Simulation summary

crystal & symmetry & system & theory & remark & result & measured \\
\hline
MgHgZn2TeSe3 & Cm & -1.5% biaxial strain in the (001) plane & PBEsol & - & conduction-band effective mass 0.09 m₀ & - \\
CrO₂Cl₂ & No. 4 & under an applied pressure of 1 GPa & HSE06+D3 & - & lattice parameter a 6.316 Å; cell parameter along the b axis 4.863 Å; unit-cell edge length c 6.998 Å; density ρ 2.494 g/cc; average nearest-neighbor distance ⟨d_NN⟩ 1.765 Å; shortest O–X distance (X in the first shell) 1.550 Å & - \\
CrTi₂HfN₄ & No. 160 & under an applied pressure of 6 GPa & OFR2 & - & total magnetic moment per atom 0.3 μB/atom & - \\
ordered HgSe₀.₈Te₀.₂ & No. 156 & - & BEEF-vdW & - & E_form -0.1 eV per atom & - \\
Y₂CoNi₃Si₄ & No. 115 & biaxially strained by +1% in the (100) plane & PBEsol & - & total magnetic moment per atom 0.1 μB/atom & - \\
Na₂TlPO₄ & No. 121 & - & optPBE-vdW & - & E_form -2.1 eV per atom & - \\
AgMnTiS₄ & No. 74 & biaxially strained by -1.5% in the (001) plane & HSE06 & - & largest atomic spin magnetic moment 3.962 μB & - \\
Hf2VIn & P4/mmm & +1% biaxial strain in the (001) plane & r²SCAN & doubtful: two programs disagree under PBEsol & optical constant k at λ = 589 nm 2.338 & - \\
NaInSe₂ & No. 122 & - & TM & doubtful: it relaxed to a cell whose proportions differ from the given one's by over 8% & E_form -0.8 eV per atom & - \\
PtCo3Ga4 & R3 & spins ferromagnetic & SOGGA & - & calculated bandgap 0.0 eV & - \\
MgAu₂SiS₄ & No. 121 & - & r²SCAN & without LO-TO splitting & highest-frequency Γ mode without LO–TO splitting 483 cm^-1 & - \\
15R-ZnS & - & +1.5% [0001] uniaxial strain & PBEsol & - & volume per atom 19 Å³/atom & unstrained ZnS (15-layer polytype, R3m): volume = 19.85 Å³/atom (diffraction) \\